| Crystal | Space group | Theory | Average volume per atom [Å^3/atom] | expt. |
|---|---|---|---|---|
| WSTe | P6_3mc | PBE+D3(BJ) | 20.3 | - |
| ordered Sn0.375Si0.125Ge0.5 | P3m1 | PBEsol | 26.6 | - |
| LaAlTe3 | I-4m2 | PBEsol | 36.1 | - |
| CaMgSi | F-43m | PBE | 25.6 | CaMgSi (Pnma): volume 22.93 Å³/atom (296 K, diffraction) |
| GaAl3As4 | Pm | PBEsol | 22.9 | - |
| antifluorite dimagnesium silicide | - | MACE-MPA-0 (machine-learned potential) | 21.3 | volume 21.34 Å³/atom (diffraction) |
| Ga6P3Sb2As | Pm | MACE-MPA-0 (machine-learned potential) | 24.0 | - |
| AgTeSe2 | I4/mmm | revPBE+D3(BJ) | 22.5 | - |
| ordered Sn0.3Ge0.4Si0.3 | Cm | SevenNet-0 (machine-learned potential) | 26.1 | - |
| SiC | Pmma | PBEsol | 10.6 | SiC (24-layer polytype, R3m): volume 10.37 Å³/atom (diffraction) |
| Ag2As2S3TeSe2 | Cm | PET-OMat-S (machine-learned potential) | 25.9 | - |
| CsScBr3 | Pm-3m | PET-MAD-S 1.6 (machine-learned potential) | 32.1 | - |
| KInTe2 | I4/mcm | PBE | 36.4 | volume 33.53 Å³/atom (diffraction) |
| Janus SnSSe | P3m1 | PBE+D3(BJ) | 23.9 | - |
| zinc-blende gallium(III) antimonide | - | WC | 28.6 | - |
| L12 Fe3Pt | - | PBE | 13.0 | volume 12.97 Å³/atom (diffraction) |
| ordered Zr0.25Ti0.75O2 | Cmmm | MACE-MPA-0 (machine-learned potential) | 11.3 | - |
| Pb3Ge3Si4 | Cm | PBE | 27.6 | - |
| Ga5Al3N3Sb3As2 | P3m1 | LDA | 19.4 | - |
| Ba3SrIn4O10 | P1 | PBE | 17.3 | - |
| SnSi5 | Imm2 | r2SCAN | 22.2 | - |
| MoPb2 | P6222 | r2SCAN | 22.1 | - |
| ordered Si0.25Ge0.75 | P-4m2 | PBEsol | 22.0 | - |
| orthorhombic perovskite calcium ruthenium trioxide | - | MACE-MPA-0 (machine-learned potential) | 11.7 | volume 11.29 Å³/atom (diffraction) |